## (0 1 0)-oriented TiHf3O8 surface [#71], 10.1 Å film
optB88-vdW results
calculated smallest direct gap: 2.293 eV

## wurtzite ZnO [P63mc], (10-10) surface, 11.2 Å film
DFT-PBEsol results
calculated smallest direct gap: 0.858 eV
lab value: bulk ZnO (P63mc): band gap 3.2 eV (bulk)

## HfSSe [#156], two-dimensional (2D) nanosheet, 1 layer
PBE0@PBE results
calculated smallest direct gap: 3.263 eV

## Pb3S2Se [#139]
DFT-PBE results
calculated smallest direct gap: 0.438 eV

## (11-20)-oriented calcium hydride chloride surface [#194], 7.7 Å film
DFT (LDA) results
calculated smallest direct gap: 3.089 eV

## (10-10)-oriented 2H-aluminum monophosphide surface, 16.7 Å film
DFT-PBEsol results
calculated smallest direct gap: 1.810 eV
lab value: bulk AlP (cubic, F-43m): smallest direct gap 3.6 eV (4.2 K, at Γ point)

## β-GaS [P63/mmc], sheet, 2 layers
DFT-r2SCAN results
calculated smallest direct gap: 2.755 eV
lab value: bulk GaS (P63/mmc): smallest direct gap 2.92 eV (modulated reflectance at room temperature)

## chalcopyrite CdGeAs2 [I-42d], (110) surface, 16.8 Å film
DFT-PBE results
calculated smallest direct gap: 0.540 eV
lab value: bulk CdGeAs2 (I-42d): band gap 0.57 eV

## (11-20)-oriented wurtzite zinc monoselenide surface [#186], 6.0 Å film
HSE06@PBE results
calculated smallest direct gap: 3.326 eV
lab value: bulk ZnSe (wurtzite, P63mc): band gap 2.83 eV (300 K)

## (1 0 0)-oriented Si2CN4 surface [#41], 8.3 Å film
DFT (LDA) results
calculated smallest direct gap: 3.570 eV

## HfAlN2F [#187]
PBE0@PBE results
calculated smallest direct gap: 3.894 eV

## TiSiC2 [#156]
HSEsol results
calculated smallest direct gap: 1.695 eV